Simulation summary

Calculations on the (101) face of Cs2Ga3 intermetallic (space group #139) (11.6 Å thick film) with PBEsol yield a surface energy of 0.2 J/m². Calculations on the (0001) surface of Mg2Ga (space group P63/mmc) (21.6 Å film) with HSE06 (remark: doubtful: it includes the strain energy of another functional's geometry) yield a surface energy of 0.6 J/m². Calculations on TaNb2Mo5 intermetallic (space group #69) with HSE06 yield a density of states within about 0.4 eV of the Fermi level of 0.486 states/eV per atom. With PBEsol, we obtain for Sn on the Al site (Sn_Al) (2-fold site) in BaMn2Al9 intermetallic (space group #191) (doped with 11.1% tin) a lattice constant a of 8.182 Å, a lattice constant c of 3.886 Å, a mean distance from the doped site to its 2 nearest neighbours of 2.440 Å and a change in volume per atom of 3.833 %. With HSE12s, we obtain for the calcium iridium platinum silicide Ca2Ir3PtSi4 (space group #21) a density of states within about 0.4 eV of the Fermi level of 0.366 states/eV per atom. With SOGGA, we obtain for Ge on the Ga site (Ge_Ga) in Pt2AgGa intermetallic (space group #123) (1/8 substitution) a density of states within about 0.4 eV of the Fermi level of 0.263 states/eV per atom. Calculations on BaGaAl intermetallic (space group #187) with r2SCAN+D3(BJ)-ATM yield a density of states within about 0.2 eV of the Fermi level of 0.577 states/eV per atom and a mean Fermi velocity of 3.336 10⁵ m/s. With PBEsol, we obtain for YAlC (space group Cmcm) a volume of 16 Å³ per atom. With PBEsol, we obtain for Fe substituting for Co in Mg2RuCoSb2 (space group C2/c) (1 in 4) a density of states within about 0.4 eV of the Fermi level of 0.613 states/eV per atom, a spin polarisation near the Fermi level of -2.41 %, a net spin moment of the cell of 2.227 μB and a largest spin moment on one atom of 1.327 μB. With PBEsol, we obtain for ordered MoSi0.5Ge1.5 (space group #8) a volume of 14 Å³ per atom. Calculations on the (11-20) surface of Rb2K2CdP2 (space group R-3m) (11.6 Å film) with r2SCAN+D3(BJ) yield an ionization potential of 2.6 eV. With r²SCAN, we obtain for Mo substituting for Nb (site 3 of 4) in Nb4IrPd3Si4 (space group Pm) (1 in 8) a lattice constant a of 6.427 Å, a lattice constant b of 3.767 Å, a lattice constant c of 7.387 Å, a mean distance from the doped site to its 13 nearest neighbours of 2.876 Å and a change in volume per atom of -0.591 %. Calculations on MgY4Ga3 intermetallic (space group #123) with OFR2 yield a density of states within about 0.4 eV of the Fermi level of 0.557 states/eV per atom. With SCAN+rVV10, we obtain for a sheet of γ-InSe (space group R3m) (1 layer) an electron affinity of 4.3 eV. Measurements on InSe (layered, R3m) find an electron affinity of 4.45 eV (few layers). Calculations on S on the O site (S_O) in lithium copper oxide Li2CuO2 (space group #12) (1/12 substitution) with optPBE-vdW (remark: doubtful: it includes the strain energy of another functional's geometry) yield a substitution energy of 2.5 eV. Calculations on the (10-10) face of Co2Ag intermetallic (space group #164) (9.1 Å thick film) with r²SCAN yield a computed band gap of 0.0 eV. With SOGGA, we obtain for ZrTi5C6 (space group P4/mmm) a density of states within about 0.4 eV of the Fermi level of 0.166 states/eV per atom. With PBEsol, we obtain for Ca2RuZn6 intermetallic (space group #164) an energy of formation of -0.2 eV per atom. Calculations on the (100) face of V3Mo8 intermetallic (space group #12) (4.7 Å thick film) with HSE06 yield a work function of 4.2 eV. Calculations on a neutral Mg-site vacancy (V_Mg) in calcium magnesium sulfide CaMg2S3 (space group #71) (supercell size: 30 atoms, reference: pure elements) with PET-OMat-S (machine-learned potential) yield a defect formation energy of 5.2 eV. Calculations on the lead tantalum oxide Pb2Ta2O7 (space group #12) with WC (remark: doubtful: it includes the strain energy of another functional's geometry) yield an energy of formation of -2.3 eV per atom. Calculations on Sr2Sb2Te (space group #139) with SevenNet-0 (machine-learned potential) yield an elastic constant C44 of 1.75 GPa and a Poisson's ratio (Hill average) of 0.380. Calculations on the barium indium silicide Ba5InSi2 (space group #140) with HSE06 yield a density of states within about 0.4 eV of the Fermi level of 0.697 states/eV per atom. Calculations on W on the Hf site (W_Hf) in HfNi2ZnAl4 intermetallic (space group #139) (1/4 substitution) with rVV10 (remark: doubtful: it includes the strain energy of another functional's geometry) yield a substitution energy of 1.2 eV.